Simulation summary

Crystal  Symmetry  System  Functional  Remark  V/N [Å³/atom]  measured
tetragonal W5Cr4  I4/mmm  -  DFT-PBEsol  -  14  -
HfV2N  P4/nmm  -  DFT-PBEsol  -  13  -
orthorhombic HfTi2Ni4Sb4  Ama2  -  DFT-HSE06  -  18  -
monoclinic CrInTe4  P2/m  ε_[010] = -4.5%, uniaxial  DFT-PBEsol  -  27  -
trigonal B2Al2NP3  P3m1  -  DFT-r2SCAN  -  13  -
Ru2Co3Si10  R-3m  -  PET-OMat-S (machine-learned potential)  -  14  -
monoclinic Sn3Bi2Se3Te3  C2/m  -  DFT-r2SCAN  -  31  -
orthorhombic Na8AgAuBr6  Immm  -  DFT-r2SCAN  -  27  -
rhombohedral BiAsS3  R3m  -  r2SCAN+D3(BJ)  -  23  -
triclinic C14H12O8S4  P-1  -  rVV10  doubtful: the cell isn't fully relaxed  11  volume 11.43 Å³/atom (100 K, diffraction)
CoAu3In4  P-3m1  -  DFT-PBEsol  -  21  -
FeNi5  P4/mmm  +1% biaxial strain in the (001) plane  PET-OMat-S (machine-learned potential)  -  11  -
rhombohedral SnSi6CGe6  R3m  -  MACE-MPA-0 (machine-learned potential)  -  21  -
Sc3RhPd2Ga3  P-62m  -  DFT-r2SCAN  -  17  -
monoclinic NbWRu2Ni4Si10  C2  at 3 GPa  DFT-r2SCAN  -  14  -
tetragonal TaPt4Ni4  I4/mmm  -  EAM (force field)  -  13  -
hexagonal ordered GaSe0.75S0.25  P6_3mc  -  PET-OMAD-S+D3(BJ) (machine-learned potential)  -  22  -
trigonal Sn3S2Te  P-3m1  -  optPBE-vdW  -  28  -
monoclinic CrRu2Rh6  C2/m  -1.2% equibiaxial strain in (001)  DFT-PBEsol  -  13  -
monoclinic Au8Ag3  C2/m  +1.5% equibiaxial strain in (001)  DFT-PBEsol  -  17  -
cubic Ba2WGaO6  Fm-3m  -  PET-MAD-S 1.6 (machine-learned potential)  -  13  -
trigonal ordered CdSe0.5Te0.5  P3m1  +3% equibiaxial strain in (11-20)  bond-order (force field)  -  32  -
cubic PuCo2  Fd-3m  -  DFT-PBEsol  doubtful  14  volume 14.55 Å³/atom (diffraction)
β-Mn-type Mo3Al2C  -  +1.5% equibiaxial strain in (110)  PET-MAD-S 1.6 (machine-learned potential)  -  14  -